Simulation summary

At the r2SCAN level, a Hg atom occupying an In lattice site (site 1 of 2) in trigonal InGaAlSb₃ (space group P3m1) (on 1 of 6 sublattice sites) shows a lattice parameter along the a axis of 4.435 Å, a length of lattice vector c of 21.82 Å, a mean dopant–neighbour distance over the 4 closest atoms of 2.760 Å and a volume change per atom of -0.367 %.
According to HLE17, β-MgMoO₄ has an onset of the high-absorption region (α ≥ 10/μm) of 3.967 eV, a reflectivity at 589 nm of 13.05 %, a n at 589 nm of 2.131, an optical extinction coefficient at a wavelength of 589 nm of 0.000, a n at 193 nm of 1.950 and an optical extinction coefficient at a wavelength of 193 nm of 0.689. Measurements on MgMoO4 (C2/m) find a refractive index of 1.84 (powder, at 589 nm, greatest principal value, grain immersion in white light).
At the HSE06 level, the (100) facet of tetragonal SrCa₂Ga₂ (space group I4/mmm) (thickness t = 12.1 Å) (remark: doubtful: it includes the strain energy of another functional's geometry) shows a surface energy σ of 0.54 J m⁻².
At the mBEEF level, tetragonal CsRbPdH₄ (space group P-4n2) shows an E_mix (ref. Cs₂PdH₄ and Rb₂PdH₄, both P42/mnm) of 7.217 meV atom⁻¹.
According to HSE12s, Zn substituting for Pt in Pt2Al3 (space group P-3m1) (8.33% Zn) has an average DOS within approximately ±0.4 eV of the Fermi level of 0.159 states/eV per atom.
According to LDA, the (11-20) facet of rhombohedral NaRhSe₂ (space group R-3m) (thickness t = 5.7 Å) (remark: doubtful: it includes the strain energy of another functional's geometry) has a surface energy σ of 0.96 J m⁻².
At the TASK level, the (100) facet of tetragonal CaGa₂SiN₄ (space group I-42m) (thickness t = 12.3 Å) shows an electron affinity χ of 3.77 eV.
At the r2SCAN level, orthorhombic TiAl₃Cu₁₂ (space group Fmm2) shows a cell volume per atom of 12.2 Å^3/atom.
At the MS2 level, hexagonal Ta₃V₃Si₂Ge (space group P-6) (remark: doubtful: it includes the strain energy of another functional's geometry) shows a formation energy of -0.49 eV atom⁻¹.
According to PBEsol, the (110) facet of tetragonal Sc₂ZnAl (space group P4/mmm) (thickness t = 7.0 Å) has a WF of 3.99 eV.
At the PET-OMat-S (machine-learned potential) level, orthorhombic SrNiSn₂Pb (space group Imm2) shows a shear sound speed (polycrystalline) of 1.507 km/s and a θD from the mean sound velocity of 170.0 K.
According to HSE12, the (110) surface of MnPd3Al4 (space group P4/mmm) (8.4 Å film) has an average DOS within approximately ±0.2 eV of the Fermi level of 0.273 states/eV per atom, a DOS spin polarization near EF of -0.13 % and a maximum site-projected spin moment of 4.030 Bohr magnetons.
According to r2SCAN+rVV10, a neutral O-site vacancy (4-fold site) in orthorhombic AcScO₃ (space group Imma) (30-atom simulation cell, with respect to the elemental phases) has a formation energy E_f of 6.99 eV.
At the vdW-DF-C09 level, cubic Ba₂ZrFeO₆ (space group Fm-3m) shows an average DOS within approximately ±0.4 eV of the Fermi level of 0.320 states/eV per atom, a DOS spin polarization near EF of -95.53 % and a maximum site-projected spin moment of 1.632 Bohr magnetons.
According to MACE-MPA-0 (machine-learned potential), the (001) surface of WTiO4 (space group P21) (5.1 Å film) (remark: doubtful) has a surface energy σ of 1.44 J m⁻².
According to SCAN, monoclinic In₂Ga₂S₃Se (space group Cm) (remark: doubtful: it includes the strain energy of another functional's geometry) has a formation energy of -0.67 eV atom⁻¹.
According to LAK, Zn substituting for Co (site 5 of 5) in Co5Ag3 (space group P3m1) (20% Zn) has an average DOS within approximately ±0.4 eV of the Fermi level of 0.639 states/eV per atom, a DOS spin polarization near EF of -60.73 %, a M_tot per cell of 7.575 Bohr magnetons and a maximum site-projected spin moment of 2.066 Bohr magnetons.
At the r2SCAN level, monoclinic Y₅Mo₂S₁₂ (space group C2/m) shows a cell volume per atom of 22.8 Å^3/atom.
According to HSE06, tetragonal ScCr₂Ga₄ (space group I4/mmm) has a net magnetic moment μ of 0.82 μ_B/atom.
According to MACE-MPA-0 (machine-learned potential), the (001) facet of orthorhombic Y₃Pt (space group Pnma) (thickness t = 6.4 Å) has a surface energy σ of 0.94 J m⁻².
According to HSE12, the (010) facet of monoclinic MgCdSSe (space group Pm) (thickness t = 18.7 Å) has an electron affinity χ of 3.67 eV.
According to HSE06, a Rh atom occupying a Zn lattice site in cubic ZnS (12.5% Rh doping) has a lattice parameter along the a axis of 5.441 Å, a mean dopant–neighbour distance over the 4 closest atoms of 2.389 Å and a volume change per atom of 0.896 %.
According to HSE06, the (101) surface of BaRh2B2 (space group I4/mmm) (11.0 Å film) has a calculated bandgap energy of 0.00 eV.
At the HISS level, La5Ga4Al (space group P4/mmm) shows a calculated bandgap energy of 0.00 eV.